Formula; Symmetry; lab value; Functional; Remark; Result
CNiO3; No. 167; ordered moment 1.9 μB (for Ni, at 4.5 K, by neutron diffraction, on a powder); GGA-PBE; -; "largest site-resolved magnetic moment 1.55 μ_B; net magnetization 0.00 T; energy by which FM order is favored over the best competing order -31 meV per magnetic atom"
Ba2AmZrO6; P4/mmm; -; r²SCAN; -; "largest site-resolved magnetic moment 4.48 μ_B; net magnetization 0.00 T"
I3KSn; No. 62; -; r²SCAN; -; volume 42.8 A^3/atom
Bi2O3; Pnma; Bi2O3 (P-421c): volume 16.91 Å³/atom (diffraction); r2SCAN+rVV10; -; volume 17.4 A^3/atom
W4FeCoB4; P4/mnc; -; r²SCAN; -; formation energy per atom -0.35 eV/atom
double perovskite IrNiO6Sr2; No. 14; -; r²SCAN; -; exchange splitting of the conduction band minimum 2.40 eV
Br6Mg2Zr; No. 156; -; DD-r2SCANH with spin-orbit coupling; -; calculated E_g 1.97 eV
Cs2K3O4Tl; No. 11; -; r²SCAN; -; calculated E_g 2.01 eV
Nb4PTi5; No. 63; -; r²SCAN; -; net magnetization 0.00 μB per atom
Hg3SeTe2; No. 5; -; G0W0 with spin-orbit coupling; -; calculated E_g 1.04 eV
tetragonal CuI; -; CuI (sphalerite, F-43m): band gap 2.95 eV (298 K, direct); HSE06; -; calculated minimum direct band gap 2.91 eV
AuCl3Cs; No. 114; -; r2SCAN with spin-orbit coupling; -; valence-band-edge valley splitting calculated with r²SCAN 0.000 meV
2-MnP4; -; -; GGA-PBE; -; formation energy per atom -0.39 eV/atom
As2Cs2Sn; No. 72; -; HSE06; -; calculated E_g 1.68 eV
FHOSr; No. 8; -; r2SCAN+rVV10; -; formation energy per atom -2.82 eV/atom
Cs2Sn3Se7; C2; -; r2SCAN+rVV10; -; formation energy per atom -0.72 eV/atom
MgPo; No. 216; -; r2SCAN+rVV10; -; formation energy per atom -0.73 eV/atom
CaFeF6; C2; -; r2SCAN+U; the magnetic order is undecided; net magnetization 0.50 μB per atom
Cl4FeTl; No. 88; -; GGA-PBE; -; calculated E_g 1.42 eV
Al3PS3; No. 166; -; HSE06; -; calculated minimum direct band gap 2.26 eV
MnO4V; No. 109; -; HSE06; -; volume 9.4 A^3/atom
MnPt2N; I4/mmm; -; GGA-PBE; -; net magnetization 0.80 μB per atom
Rb2NaBiCl6; Fm-3m; -; HSEsol; -; "calculated minimum direct band gap 4.81 eV; calculated band gap including spin-orbit coupling 3.71 eV; density ρ 3.32 g/cc; energy relative to competing phases 27 meV per atom"
N2Ni3Sr15; No. 164; -; r²SCAN; -; "density ρ 3.19 g/cc; cohesive energy 2.71 eV/atom"